Simulation summary

Within DFT-HSE06, Cd2AsBr [I-42d] is found to have a computed smallest direct band-gap energy E_g,dir of 1.46 eV.
tetragonal TiMg2O4 was studied in r²SCANh, where its computed smallest direct band-gap energy E_g,dir equals 4.94 eV, its density ρ equals 3.58 g/cm3 and its ΔE vs. competing phases equals 5 meV atom⁻¹. When it is measured, the density is 3.52 g/cm³ (tetragonal).
cubic Ga2MnO4 [No. 227] was studied in DFT-HSE06, where its computed smallest direct band-gap energy E_g,dir equals 3.20 eV.
Within r²SCAN+U+rVV10, monoclinic TiK2HF7 [No. 11] is found to have a computed smallest direct band-gap energy E_g,dir of 5.64 eV.
Within DFT-HSE06, CuAlSnS4 [P4122] is found to have a computed smallest direct band-gap energy E_g,dir of 1.85 eV.
Within r²SCANh, orthorhombic Mo2Bi2O9 [No. 60] is found to have a computed smallest direct band-gap energy E_g,dir of 3.43 eV, a computed band-gap energy (incl. SOC) of 3.37 eV, a density ρ of 7.08 g/cm3 and a ΔE vs. competing phases of 8 meV atom⁻¹. In the lab, Mo2Bi2O9 (P21/c) shows a band gap of 3.1 eV and an optical gap of 2.7 eV (direct transition assumed, diffuse reflectance Tauc plot). In the lab, Mo2Bi2O9 (β, tetragonal, I-4m2) shows a density of 6.61 g/cm³ (X-ray density).
chalcopyrite ZnSiP2 [No. 122] was studied in DFT-HSE06, where its computed smallest direct band-gap energy E_g,dir equals 2.00 eV, its density ρ equals 3.38 g/cm3 and its ΔE vs. competing phases equals -146 meV atom⁻¹. In the lab, ZnSiP2 (I-42d) shows a smallest direct gap of 2.96 eV (300 K, electroreflectance) and a density of 3.39 g/cm³ (X-ray).
Within r²SCANh, tetragonal SnBeCu2Te4 [No. 82] is found to have a computed smallest direct band-gap energy E_g,dir of 1.05 eV, a density ρ of 5.89 g/cm3 and a ΔE vs. competing phases of 0 meV atom⁻¹.
Within DFT-HSE06, sulvanite-type TaCu3Se4 is found to have a computed smallest direct band-gap energy E_g,dir of 2.99 eV.
Within DFT-HSE06, trigonal Tb2O2Se [No. 164] (remark: 4f levels left out) is found to have a computed smallest direct band-gap energy E_g,dir of 3.40 eV.
Within rev-vdW-DF2, orthorhombic InSrCl3 [No. 63] is found to have a computed smallest direct band-gap energy E_g,dir of 3.37 eV.
β-TaON was studied in DFT-HSE06, where its computed smallest direct band-gap energy E_g,dir equals 3.32 eV. When TaON (P21/c) is measured, the smallest direct gap is 2.67 eV (powder, optical).